| Crystal | Symmetry | Method | Remark | Result | experimental value |
|---|---|---|---|---|---|
| Mn2Sc2S5 | #160 | r2SCAN+rVV10 | - | maximum atomic magnetic moment μ_max 4.20 μB; J_s 0.00 T; magnetic energy difference ΔE = E_other − E_FM (lowest-energy other order) -146 meV per magnetic atom | - |
| LaFe2Ga6 | #123 | r2SCAN meta-GGA | - | maximum atomic magnetic moment μ_max 2.18 μB; J_s 0.00 T; magnitude of the spin polarisation P at the Fermi energy 0.00 %; magnetic energy difference ΔE = E_other − E_FM (lowest-energy other order) -67.4 meV per magnetic atom | - |
| Cu2MoO6 | C2/m | r2SCAN meta-GGA | the magnetic order is undecided | maximum atomic magnetic moment μ_max 0.60 μB; J_s 0.00 T; magnetic energy difference ΔE = E_other − E_FM (lowest-energy other order) -44 meV per magnetic atom | - |
| Ti2V5Al | #123 | r2SCAN meta-GGA | - | maximum atomic magnetic moment μ_max 1.99 μB; J_s 0.00 T; magnitude of the spin polarisation P at the Fermi energy 0.00 % | - |
| NaTlRhMo2O3(PO4)3 | P21/m | r2SCAN+U | - | maximum atomic magnetic moment μ_max 0.44 μB; J_s 0.00 T; magnetic energy difference ΔE = E_other − E_FM (lowest-energy other order) -69 meV per magnetic atom | - |
| Bi2FeO5 | #4 | r2SCAN+U+rVV10 | - | maximum atomic magnetic moment μ_max 3.92 μB; magnetic energy difference ΔE = E_other − E_FM (lowest-energy other order) -123 meV per magnetic atom | - |
| VCr3Ni3 | #6 | r2SCAN meta-GGA | the magnetic order is undecided | maximum atomic magnetic moment μ_max 2.63 μB; J_s 0.09 T; magnitude of the spin polarisation P at the Fermi energy 16 % | - |
| Li8Mn3Ge4O15 | #1 | r2SCAN+U | - | maximum atomic magnetic moment μ_max 3.90 μB; J_s 0.00 T; magnetic energy difference ΔE = E_other − E_FM (lowest-energy other order) -160.9 meV per magnetic atom | - |
| CoSiTe4 | #63 | r2SCAN+rVV10 | the magnetic order is undecided | maximum atomic magnetic moment μ_max 0.44 μB; J_s 0.02 T; magnitude of the spin polarisation P at the Fermi energy 47 %; magnetic energy difference ΔE = E_other − E_FM (lowest-energy other order) 2.3 meV per magnetic atom | - |
| Ti12Mn12N5 | #216 | GGA-PBEsol | - | maximum atomic magnetic moment μ_max 0.89 μB; J_s 0.07 T; magnitude of the spin polarisation P at the Fermi energy 6 %; magnetic energy difference ΔE = E_other − E_FM (lowest-energy other order) -8 meV per magnetic atom | - |
| NiPd2Cu | Fm-3m | r2SCAN meta-GGA | - | maximum atomic magnetic moment μ_max 1.06 μB; J_s 0.31 T; magnitude of the spin polarisation P at the Fermi energy 77 %; magnetic energy difference ΔE = E_other − E_FM (lowest-energy other order) 8 meV per magnetic atom | - |
| Zr6MnRu3Al2O2 | #44 | r2SCAN meta-GGA | - | maximum atomic magnetic moment μ_max 3.32 μB; J_s 0.00 T; magnitude of the spin polarisation P at the Fermi energy 0.00 %; magnetic energy difference ΔE = E_other − E_FM (lowest-energy other order) -19 meV per magnetic atom | - |
| Cr2Ga3Si | #99 | r2SCAN meta-GGA | - | maximum atomic magnetic moment μ_max 2.53 μB; J_s 0.00 T; magnitude of the spin polarisation P at the Fermi energy 0.00 %; magnetic energy difference ΔE = E_other − E_FM (lowest-energy other order) -23 meV per magnetic atom | - |
| Mn2RhGe | #119 | r2SCAN meta-GGA | - | maximum atomic magnetic moment μ_max 3.70 μB; J_s 0.00 T; magnitude of the spin polarisation P at the Fermi energy 0.00 %; magnetic energy difference ΔE = E_other − E_FM (lowest-energy other order) -217 meV per magnetic atom | - |
| Ba3Zn3N4 | #59 | r2SCAN meta-GGA | - | maximum atomic magnetic moment μ_max 0.28 μB; J_s 0.00 T; magnitude of the spin polarisation P at the Fermi energy 0.00 % | - |
| Ni2CoMoO6 | P-1 | r2SCAN+U | - | maximum atomic magnetic moment μ_max 2.59 μB; J_s 0.00 T; magnetic energy difference ΔE = E_other − E_FM (lowest-energy other order) -71 meV per magnetic atom | - |
| Mo3CrRh12 | P-6m2 | r2SCAN meta-GGA | - | maximum atomic magnetic moment μ_max 2.66 μB; J_s 0.00 T; magnitude of the spin polarisation P at the Fermi energy 0.00 %; magnetic energy difference ΔE = E_other − E_FM (lowest-energy other order) -4.6 meV per magnetic atom | - |
| Zr2Mn2Rh6Ga3Sn | #160 | r2SCAN meta-GGA | - | maximum atomic magnetic moment μ_max 3.92 μB; J_s 0.00 T; magnitude of the spin polarisation P at the Fermi energy 17 %; magnetic energy difference ΔE = E_other − E_FM (lowest-energy other order) -108 meV per magnetic atom | - |
| CrMn2GeC | #63 | r2SCAN meta-GGA | - | maximum atomic magnetic moment μ_max 2.64 μB; J_s 0.00 T; magnitude of the spin polarisation P at the Fermi energy 0.00 %; magnetic energy difference ΔE = E_other − E_FM (lowest-energy other order) -19 meV per magnetic atom | - |
| Mg5Ni2RuO8 | #139 | r2SCAN meta-GGA | - | maximum atomic magnetic moment μ_max 1.55 μB; J_s 0.00 T; magnetic energy difference ΔE = E_other − E_FM (lowest-energy other order) -188.7 meV per magnetic atom | - |
| CuMgNiCoSe4 | P3m1 | r2SCAN+rVV10 | - | maximum atomic magnetic moment μ_max 2.18 μB; J_s 0.19 T; magnitude of the spin polarisation P at the Fermi energy 40 % | - |
| Ru2O5 | #55 | r2SCAN meta-GGA | - | maximum atomic magnetic moment μ_max 0.58 μB; J_s 0.00 T; magnitude of the spin polarisation P at the Fermi energy 0.00 %; magnetic energy difference ΔE = E_other − E_FM (lowest-energy other order) -42.6 meV per magnetic atom | - |
| Co2Sb2O5 | #14 | r2SCAN+U+rVV10 | - | maximum atomic magnetic moment μ_max 2.49 μB; J_s 0.00 T; magnetic energy difference ΔE = E_other − E_FM (lowest-energy other order) -17 meV per magnetic atom | - |
| Cs23Ti12O35 | #8 | r2SCAN+U | the magnetic order is undecided | maximum atomic magnetic moment μ_max 0.03 μB; J_s 0.01 T | - |
| Mn2O(PO4) | C2/c | r2SCAN meta-GGA | - | maximum atomic magnetic moment μ_max 4.13 μB; J_s 0.00 T; magnetic energy difference ΔE = E_other − E_FM (lowest-energy other order) -57 meV per magnetic atom | - |
| SrPrFe2O5F | #44 | r2SCAN meta-GGA | 4f moments left out | maximum atomic magnetic moment μ_max 3.71 μB; J_s 0.00 T; magnetic energy difference ΔE = E_other − E_FM (lowest-energy other order) -327 meV per magnetic atom | - |
| Ca2CrNbN4 | #10 | r2SCAN meta-GGA | - | maximum atomic magnetic moment μ_max 2.39 μB; J_s 0.00 T; magnetic energy difference ΔE = E_other − E_FM (lowest-energy other order) -40.1 meV per magnetic atom | - |
| CoTiO3 | R3c | r2SCAN+U | - | maximum atomic magnetic moment μ_max 2.57 μB; J_s 0.00 T; magnetic energy difference ΔE = E_other − E_FM (lowest-energy other order) -10 meV per magnetic atom | CoTiO3 (ilmenite, R-3): ordered moment = 3.08 μB (for Co, 1.5 K, neutron powder diffraction) |
| Co2Ga2Al | #164 | r2SCAN meta-GGA | the magnetic order is undecided | maximum atomic magnetic moment μ_max 0.61 μB; J_s 0.20 T; magnitude of the spin polarisation P at the Fermi energy 44 %; magnetic energy difference ΔE = E_other − E_FM (lowest-energy other order) 0.0 meV per magnetic atom | - |
| MnFe2IrO6 | #1 | HSE06 hybrid DFT | - | maximum atomic magnetic moment μ_max 3.90 μB; J_s 0.45 T; magnetic energy difference ΔE = E_other − E_FM (lowest-energy other order) -111 meV per magnetic atom | - |
| Ru2WO7 | P21 | r2SCAN+rVV10 | - | maximum atomic magnetic moment μ_max 0.97 μB; J_s 0.00 T; magnitude of the spin polarisation P at the Fermi energy 0.00 % | - |
| BiPaNpO6 | P3m1 | HSE06 hybrid DFT | the magnetic order is undecided | maximum atomic magnetic moment μ_max 2.64 μB; J_s 0.29 T; magnetic energy difference ΔE = E_other − E_FM (lowest-energy other order) 0.0 meV per magnetic atom | - |